Simulation summary

Calculations on Ir<sub>3</sub>Si<sub>2</sub> (P-3m1) with r2SCAN yield a volume of 14 Å³ per atom. With r²SCAN+rVV10, we obtain for La<sub>3</sub>Bi (Pm-3m) a states at Fermi level with spin-orbit coupling of 1.22 per eV per atom. Calculations on NiPdTe<sub>4</sub> (P2/m) with r²SCAN+rVV10 yield a reflectance (450 nm) of 66 %, a reflectance (550 nm) of 72 %, a reflectance (633 nm) of 74 % and a reflectance (650 nm) of 74 %. With HSE06, we obtain for LaAuSe (P4/nmm) a calculated band gap with spin-orbit coupling of 0.00 eV. With r2SCAN, we obtain for Y3Mg3IrCuZn (P-6) a unscreened plasma energy of free electrons of 3.64 eV, a least unscreened plasma energy over polarisations of 3.11 eV, a lowest plasmon of 12.67 eV, a plasmonic quality −ε1/ε2 at 633 nm of 0.46, a sunlight absorbed by an opaque piece of 35 % and a daylight through a 10 nm film of 27 %. Calculations on Mg<sub>3</sub>Ga<sub>2</sub> (Immm) with r2SCAN yield a permittivity at 633 nm (ε1) of -2.0 and a permittivity at 633 nm (ε2) of 39. Calculations on Pt<sub>3</sub>Zn (I4/mmm) with r2SCAN yield a volume of 15 Å³ per atom. Measurements on Pt3Zn (Pm-3m) find a volume of 14.75 Å³/atom (diffraction). Calculations on LiFeV(PO<sub>4</sub>)<sub>2</sub>(OH)<sub>2</sub> (P1) with r²SCAN+U yield a distance to the next valence band of its spin of 0.46 eV. Calculations on Ca2HfNbN4 (P2/m) with r2SCAN yield a resistivity times mean free path along worst axis of 21.6 ×10⁻¹⁶ Ω m². Calculations on CoCr2Se3S (Cm) with r2SCAN yield a gap slope with pressure of -40.3 meV/GPa, a calculated gap slope with log volume of 2.69 eV, a calculated least direct gap slope with log volume of 1.44 eV, a log moment slope with log volume of 0.43 and a hydrostatic bulk modulus of 66.6 GPa. With r2SCAN, we obtain for Mg<sub>5</sub>Ge<sub>3</sub> (I4/mcm) an interband ε2 (0.5 eV) of 44, an interband ε2 (0.75 eV) of 33, an interband ε2 (1 eV) of 16, an interband ε2 (1.25 eV) of 12, an interband ε2 (1.5 eV) of 19 and an interband ε2 (2 eV) of 31. With r2SCAN, we obtain for Mg2Pd4Cu2B (I4/mmm) an elastic constant (C11) of 234 GPa, an elastic constant (C12) of 99.6 GPa, an elastic constant (C13) of 110 GPa, an elastic constant (C33) of 185 GPa, an elastic constant (C44) of 33.6 GPa and an elastic constant (C66) of 38.3 GPa.